Calculated properties

HSE06 gives CdSnSTe (R3m) a calculated band gap of 0.89 eV.
AM05 predicts that B2 RhAl (Pm-3m) has a density of states within about 0.2 eV of the Fermi level of 0.277 states/eV per atom.
PBEsol gives orthorhombic Hg2S4SeZn3 (Imm2) a lattice constant a of 3.938 Å, a lattice constant b of 3.959 Å, a lattice constant c of 28.44 Å, a density of 6.025 g/cm³, a mean distance to the nearest neighbour of 2.388 Å and a shortest distance from S to its first shell of neighbours of 2.337 Å.
PBE predicts that bcc Fe (Im-3m) (at 8 GPa) has a calculated band gap of 0.00 eV. In the lab, Fe (Im-3m) at ambient pressure shows a band gap of 0 eV (a metal, no gap).
vdW-DF-cx predicts that rhombohedral Al2BN5Sc2 (R3m) has a hole mass (harmonic mean over directions) of 5.573 m_e.
PBEsol predicts that FeCo3 (Pmmm) has a longest distance from Fe to its first shell of neighbours of 2.473 Å.
PBE gives orthorhombic NbO4Ti (Pmn21) a formation energy of -2.79 eV per atom.
PBE+D3(BJ) predicts that trigonal SSe3Ti2 (P3m1) (constrained to the Mo2SSe3 lattice) has a density of states within about 0.2 eV of the Fermi level of 0.371 states/eV per atom.
PBEsol gives hexagonal cesium magnesium trichloride (P63/mmc) (+1.5% strain along [0001], no Poisson relaxation) a mean electron effective mass of 0.38 electron masses.
rev-vdW-DF2 gives rhombohedral AsGePbSb (R3m) a density of states within about 0.2 eV of the Fermi level of 0.355 states/eV per atom and a mean Fermi velocity of 9.644 10⁵ m/s.
MACE-MPA-0 (machine-learned potential) predicts that trigonal MgO6SnZn4 (P3m1) has an elastic constant C11 of 151.9 GPa, an elastic constant C12 of 83.48 GPa, an elastic constant C13 of 62.48 GPa, an elastic constant C33 of 157.0 GPa and an elastic constant C44 of -152.9 GPa.
PBEsol gives monoclinic AsGa2In2Sb3 (Pm) ((100) plane strained biaxially by -3%) a volume of 28.7 Å³ per atom.
PBEsol gives Zr2Ta5C7 (C2/m) a volume of 11.4 Å³ per atom.
PBE+D3(BJ) predicts that orthorhombic AlB3N4 (Imm2) (under 0.5 GPa pressure) has a longest distance from B to its first shell of neighbours of 1.571 Å and a change in volume of -1.581 %.
PBE predicts that hexagonal dicobalt silicide (P63/mmc) has a density of 7.571 g/cm³, a mean distance to the nearest neighbour of 2.312 Å, a lattice constant a of 3.888 Å, a lattice constant c of 4.891 Å and a mean distance from the Co site to its 8 nearest neighbours of 2.470 Å. Measurements on Co2Si (C37, Pnma) find a density of 7.28 g/cm³.
r2SCAN predicts that rhombohedral GaNi2O6Sb (R3) has a net magnetic moment of 0.00 μB per atom.
RPBE predicts that Tl3VSe4 (I-43m) has a volume of 33.6 Å³ per atom.
PET-OMAD-S+D3(BJ) (machine-learned potential) gives trigonal Ga4SeTe3 (P3m1) a volume of 26.7 Å³ per atom.
PBEsol predicts that a 2D sheet of Bi3SbTe6 has an electron affinity of 4.45 eV.
mBJ predicts that cubic HfO6Sr2Zr (Fm-3m) has a hole mass (harmonic mean over directions) of 1.488 m_e.
PBE gives SnSrTi2O6 (Amm2) a density of 4.770 g/cm³, a mean distance to the nearest neighbour of 1.976 Å, a lattice constant a of 3.796 Å, a lattice constant b of 7.594 Å, a lattice constant c of 9.614 Å and a mean distance from the Sn site to its 12 nearest neighbours of 2.915 Å.
LDA gives CsKTe (F-43m) (on the lattice of CsKSe) a bulk modulus of 30 GPa.
rev-vdW-DF2 gives orthorhombic SSeSn2 (Pmn21) (uniaxial strain ε = -0.5% along [001]) (remark: doubtful) a mean electron effective mass of 0.23 electron masses.
HSE06@PBE predicts that Ge2Si (C2/m) (-0.5% biaxial strain in the (010) plane) has a calculated band gap of 0.86 eV.